Calculated properties

compound  symmetry  system  method  remark  result  lab value
β-CuCl  -  -  PBE+U  -  average volume per atom 20 Å3/atom  volume 21.25 Å³/atom (diffraction)
chalcopyrite ZnSnP2  I-42d  +1.6% (100) biaxial strain  DFT (PBEsol)  -  length of lattice vector c 11.46 angstrom; volumetric mass density 4.512 g/cm^3; average nearest-neighbor distance ⟨dNN⟩ 2.414 angstrom; minimum first-shell distance around Sn 2.529 angstrom; longest Sn–neighbour distance in the first coordination sphere 2.530 angstrom; strain perpendicular to the (100) plane -1.647 %  unstrained ZnSnP2 (I-42d): a = 5.658, c = 11.29 Å (powder XRD); unstrained ZnSnP2 (chalcopyrite, I-42d): density 4.52 g/cm³ (298 K, X-ray)
triclinic NaBH8O7  P-1  +2% (001) biaxial strain  PBE+D3(BJ)  -  CBM effective mass 2.44 m₀  -
trigonal ordered In0.25Ga0.75S  P3m1  -  DFT-LDA  -  formation energy per atom -0.8 eV/atom  -
MoTe2  -  sheet  DFT (PBE)  -  electronic density of states near the Fermi level (within about 0.2 eV) 0.236 states/eV per atom  -
monoclinic TiTaWSi6  P2  +3% strain applied along the [001] axis  r2SCAN meta-GGA  -  calculated Eg 0.0 eV  -
L12 Ni3Pt  Pm-3m  +2.25% (001) biaxial strain  DFT (PBE)  -  electronic density of states near the Fermi level (within about 0.2 eV) 1.662 states/eV per atom; average Fermi velocity 2.483 10⁵ m/s; spin polarization near EF -68.64 %; largest atomic spin magnetic moment 0.739 μ_B; energy relative to the unstrained structure 9.107 meV per atom; mean biaxial stress (tension positive) 5.044 GPa  -
KScZr2O6  Pmm2  -  r2SCAN meta-GGA  -  formation energy per atom -3.3 eV/atom  -
orthorhombic Pb2FeNbO6  Pmm2  antiferromagnetic order between adjacent (010) planes  DFT (PBEsol)  -  volumetric mass density 8.090 g/cm^3; average nearest-neighbor distance ⟨dNN⟩ 1.982 angstrom  PbNb0.5Fe0.5O3 (alloy, rhombohedral perovskite, R3m): density 8.47 g/cm³ (ceramic, 298 K, X-ray density, X-ray diffraction)
IrPt3Al6  P3m1  -  PET-OMat-S (machine-learned potential)  -  Voigt–Reuss–Hill shear modulus 72.68 GPa; Young's modulus (Voigt–Reuss–Hill average) 188.3 GPa; C11 240.6 GPa; C12 110.0 GPa; C13 103.0 GPa; C33 268.8 GPa  -
trigonal WNbS2Te2  P3m1  -  r2SCAN meta-GGA  -  density of states at the Fermi level 0.789 states/eV per atom  -
tetragonal Ba2PbZr3O9  P4/mmm  at a pressure of 7.5 GPa  DFT (PBEsol)  doubtful  hole eff. mass (directional harmonic avg.) 1.558 m₀  -
monoclinic Al6Se5S  Cm  -  PET-OMat-S+D3(BJ) (machine-learned potential)  without LO-TO splitting  highest phonon wavenumber at q = 0 (without LO–TO splitting) 461 1/cm  -
orthorhombic HfZrW2Re2  Imm2  -  DFT (PBEsol)  -  formation energy per atom -0.3 eV/atom  -
alpha-cristobalite SiO2  -  -  DFT (PBEsol)  -  formation energy per atom -2.7 eV/atom  formation enthalpy -909.5 kJ/mol (α-cristobalite, 298 K)
tetragonal ordered Mg0.2Hg0.8S  I-4m2  -  MACE-MPA-0 (machine-learned potential)  -  average volume per atom 26 Å3/atom  -
Ca2MgF6  P-3m1  -  HSE06@PBE  -  calculated Eg 8.5 eV  -
SiGa  P63mc  -  r2SCAN meta-GGA  -  average volume per atom 21 Å3/atom  -
monoclinic AuAlI4  C2/m  at a pressure of 3 GPa  PBE+D3(BJ)  -  average volume per atom 30 Å3/atom  -
Zn4S3Se  Pm  -  r2SCAN meta-GGA  -  formation energy per atom -0.9 eV/atom  -
andalusite (Al2SiO5)  -  -1.5% (001) biaxial strain  DFT (PBE)  -  longest O–neighbour distance in the first coordination sphere 1.845 angstrom; strain perpendicular to the (001) plane 0.886 %  -
β-BiI  -  ε_biax = +4.5% in the (001) plane, all other strains zero  PET-MAD-S 1.6+D3(BJ) (machine-learned potential)  -  energy relative to the unstrained structure 15.91 meV per atom; mean biaxial stress (tension positive) 1.186 GPa  -
CsSb2Se4  P-1  +3% biaxial strain in the (001) plane  r2SCAN meta-GGA  -  hole eff. mass (directional harmonic avg.) 0.707 m₀  -
cubic Cu4OS  P-43m  -  DFT (PBEsol)  doubtful  ⟨ε∞⟩ 9.948; mean long-wavelength refractive index 3.154  -
tetragonal Lu3InN4  I4/mmm  -  HSE03  -  calculated minimum vertical band gap 1.629 eV  -
triclinic Al2Ge4O11  P-1  -0.5% strain applied along the [010] axis  r2SCAN+D3(BJ)  -  average volume per atom 13 Å3/atom  -
B2 AuZn  Pm-3m  -  DFT (PBEsol)  -  average volume per atom 15 Å3/atom  volume 15.48 Å³/atom (diffraction)
orthorhombic NiCuAl  Imm2  -  LDA (VWN)  -  electronic density of states near the Fermi level (within about 0.2 eV) 0.475 states/eV per atom; average Fermi velocity 6.228 10⁵ m/s  -
rhombohedral In5Cl9  R-3c  ε_biax = +2.4% in the (0001) plane, all other strains zero  HSE06 hybrid DFT  -  calculated minimum vertical band gap 3.770 eV  -
tetragonal CsKHCl  P4mm  +1.2% strain applied along the [001] axis  DFT (PBEsol)  -  CBM effective mass 0.86 m₀  -
MoS2  -  2D sheet, strained +1.5% along both in-plane axes  DFT (PBE)  -  CBM effective mass 0.41 m₀  -
Pb2HfTiO6  I4mm  +2% biaxial strain in the (100) plane  PET-OMAD-S+D3(BJ) (machine-learned potential)  -  energy relative to the unstrained structure 7.314 meV per atom; mean biaxial stress (tension positive) 4.434 GPa  -